Crystal & Space group & System & Functional & Remark & Result & experiment \\
\hline
stannite CuZn$_{2}$GaS$_{4}$ & - & - & PW91 & - & calculated direct band gap 1.322 eV & - \\
anatase-type SnO2 & I41/amd & -4.5% biaxial strain in the (100) plane, other dimensions held & PBEsol & - & ε$_{s}$ 9.2 & unstrained SnO2 (P42/mnm): static permittivity = 9 (ceramic) \\
Na4BaS2Br2 & P4/mmm & - & PBEsol & - & orientationally averaged electronic relative permittivity ε$_{r}$,∞ 3.284; zero-frequency electronic refractive index (directional average) 1.812 & - \\
CuAu-ordered InGaP2 & P-4m2 & - & PBEsol & - & V/N 23.1 Å3/atom & - \\
orthorhombic ZrSi$_{2}$O$_{6}$ & C222, no. 21 & +1.5% biaxial strain in the (001) plane & PBE & - & effective mass of electrons 0.66 m₀ & - \\
tetragonal Na$_{2}$Zn$_{2}$O$_{3}$ & P4$_{3}$2$_{1}$2, no. 96 & +1% biaxial strain in the (100) plane & LDA & - & effective mass of electrons 0.24 m₀ & - \\
hexagonal lanthanum disilicide & P6/mmm, no. 191 & - & PBEsol & - & softest optical mode frequency at q = 0 (negative if unstable) 91.66 cm-1 & - \\
cubic LiAlCo$_{4}$Se$_{8}$ & F$\bar{4}$3m, no. 216 & - & RPBE+U & - & calculated band-gap energy 0.54 eV & - \\
hexagonal SrTaTe$_{3}$ & P6$_{3}$/mmc, no. 194 & - & PET-OMat-S (machine-learned potential) & - & ΔH$_{f}$ -0.68 eV/atom & - \\
Mn2CoCuSb2 & R3m & - & PET-OMat-S (machine-learned potential) & - & softest optical mode frequency at q = 0 (negative if unstable) 83.08 cm-1 & - \\
tetragonal MnIrGa$_{2}$ & P4/mmm, no. 123 & +1% uniaxial strain along [100] & PET-OMat-S (machine-learned potential) & - & strain energy E$_{s}$ 0.680 meV per atom; stress along the uniaxial loading direction (positive for tension) 1.493 GPa & - \\
rhombohedral SrHfO$_{2}$F$_{2}$ & R3m, no. 160 & - & WC & - & V/N 13.1 Å3/atom & - \\
hexagonal LaMn$_{2}$Ag$_{3}$ & P6/mmm, no. 191 & - & MACE-MPA-0 (machine-learned potential) & - & elastic constant C$_{44}$ 40.61 GPa; Poisson's ratio (Voigt–Reuss–Hill average) 0.285; polycrystalline longitudinal sound velocity 3.914 km s⁻¹; polycrystalline transverse sound velocity 2.145 km s⁻¹; Debye temperature Θ$_{D}$ from the average sound velocity 259.1 K & - \\
Zn3HgSeSTe2 & P3m1 & - & Stillinger-Weber (force field) & - & compression modulus 75 GPa & - \\
Sr2PbHfO6 & P4/mmm & - & revPBE & - & calculated direct band gap 1.202 eV & - \\
rhombohedral AgBiO$_{2}$ & R$\bar{3}$m, no. 166 & - & PET-OMat-S+D3(BJ) (machine-learned potential) & without LO-TO splitting & top zone-centre optical mode 553 cm-1 & - \\
As2S3 & R-3m & - & r2SCAN+rVV10 & - & V/N 20.3 Å3/atom & As2S3 (P21/c): volume = 23.14 Å³/atom (diffraction) \\
tetragonal LiHg$_{2}$Al$_{2}$ & P4/nmm, no. 129 & - & PET-OMAD-S (machine-learned potential) & - & elastic constant C$_{11}$ -7.80 GPa; elastic constant C$_{12}$ 114.9 GPa; elastic constant C$_{13}$ 45.62 GPa; elastic constant C$_{33}$ 110.7 GPa; elastic constant C$_{44}$ 12.95 GPa & - \\
rhombohedral CuScTe$_{2}$ & R$\bar{3}$m, no. 166 & - & PBEsol & - & V/N 23.2 Å3/atom & - \\
orthorhombic WPtSi & Amm2, no. 38 & - & SevenNet-l3i5 (machine-learned potential) & doubtful: it relaxed to a cell whose proportions differ from the given one's by over 8% & softest optical mode frequency at q = 0 (negative if unstable) -76.15 cm-1 & - \\
trigonal platinum ditelluride & P$\bar{3}$m1, no. 164 & -1.5% biaxial strain in the (10-10) plane & PBEsol & without LO-TO splitting & top zone-centre optical mode 179 cm-1 & - \\
monoclinic HfPtS$_{4}$ & P2/m, no. 10 & - & PBE+D3(BJ) & - & V/N 19.7 Å3/atom & - \\
trigonal Sn$_{3}$Ge$_{4}$C & P3m1, no. 156 & -2.25% biaxial strain in the (10-10) plane, other dimensions held & LDA & - & strain energy E$_{s}$ 13.55 meV per atom; average in-plane stress (tensile positive) -4.427 GPa & - \\
SiV$_{2}$MoO$_{10}$ & - & two-dimensional crystal & PBEsol & - & electron affinity χ 6.34 eV & - \\
tetragonal Ba$_{2}$ZrSnO$_{6}$ & P4/mmm, no. 123 & +1.2% biaxial strain in the (110) plane & PBEsol & - & calculated band-gap energy 3.15 eV & unstrained BaZr0.5Sn0.5O3 (alloy, Pm-3m): band gap = 4.2 eV (UV-vis diffuse reflectance at room temperature) \\
tetragonal MnCoNi$_{4}$Al$_{4}$ & P4mm, no. 99 & +1% biaxial strain in the (001) plane & PBE & - & density of states within about 0.2 eV of the Fermi energy 0.512 states/eV per atom; degree of spin polarisation around E$_{F}$ 0.85 %; maximum spin magnetic moment on a single atom 3.255 Bohr magnetons; strain energy E$_{s}$ 1.398 meV per atom; average in-plane stress (tensile positive) 1.774 GPa & - \\
trigonal zinc sulfide & P3m1, no. 156 & - & PW91 & - & calculated direct band gap 1.993 eV & ZnS (β, F-43m): band gap = 3.6 eV (0 K) \\
monoclinic La$_{3}$YO$_{6}$ & Pm, no. 6 & -1.5% biaxial strain in the (001) plane & BLYP & doubtful & harmonic mean of the directional hole effective masses 2.381 m₀ & - \\
tetragonal CoRu$_{3}$AgCd$_{3}$ & P4mm, no. 99 & - & WC & - & density of states within about 0.2 eV of the Fermi energy 1.124 states/eV per atom; degree of spin polarisation around E$_{F}$ -4.65 %; maximum spin magnetic moment on a single atom 1.513 Bohr magnetons & - \\
Mg3ZnO4 & P3m1 & +1.5% biaxial strain in the (11-20) plane & PBE+D4 & - & calculated band-gap energy 2.12 eV & - \\
tetragonal vanadium disilicide & I4/mmm, no. 139 & - & LDA & - & density of states within about 0.2 eV of the Fermi energy 0.400 states/eV per atom; mean Fermi velocity ⟨v$_{F}$⟩ 5.041 10⁵ m/s & - \\
orthorhombic BaSrZrPbO$_{6}$ & Pmmm, no. 47 & - & PBE & - & ΔH$_{f}$ -2.48 eV/atom & - \\